First-principles data

Ti$_2$CuGe in No. 123, (001) in-plane biaxial strain of -1% by HSE06 hybrid DFT → volume 14.6 Å³ per atom
In$_4$NSb$_2$As in No. 25 by vdW-DF-cx → volume 28.2 Å³ per atom
ZnGa2GeN4 in I-42m, +3% biaxial strain in the (001) plane by PET-MAD-S 1.6+D3(BJ) (machine-learned potential) → volume 11.5 Å³ per atom
ordered Mg$_{0.25}$Cd$_{0.75}$S$_{0.5}$Te$_{0.5}$ in No. 38 by GGA-PBEsol → volume 28.7 Å³ per atom
NaBeP in P4/nmm by r2SCAN-L → volume 15.5 Å³ per atom
RbIr$_2$As$_2$ in No. 139 by r2SCAN meta-GGA → volume 22.7 Å³ per atom
SnPbGe$_3$Si$_3$ in No. 6 by HSE06 hybrid DFT → volume 25.0 Å³ per atom
Nb$_2$CoIr in No. 123 by r2SCAN meta-GGA → volume 14.9 Å³ per atom
TaPd$_3$ in No. 59 by HSE06 hybrid DFT → volume 15.1 Å³ per atom [expt.: TaPd3 (I4/mmm): volume 15.01 Å³/atom (diffraction)]
KAcPb$_2$Se$_4$ in No. 139 by PET-MAD-S 1.6 (machine-learned potential) → volume 31.2 Å³ per atom
SnSi$_5$ in No. 156 by SCAN → volume 22.2 Å³ per atom
Pb$_4$MgS$_4$Se in No. 166 by OFR2 → volume 24.6 Å³ per atom
ZrNbPd2Ga2 in Pm by r2SCAN+D3(BJ) → volume 15.9 Å³ per atom
LaIBr$_2$ in No. 36 by r2SCAN+D3(BJ) → volume 34.7 Å³ per atom
YGaN$_2$ in No. 10 by OFR2 → volume 12.1 Å³ per atom
BaSr$_5$SSe$_3$Te$_2$ in No. 8, uniaxial strain ε = -0.8% along [100] by HSE06 hybrid DFT → volume 33.2 Å³ per atom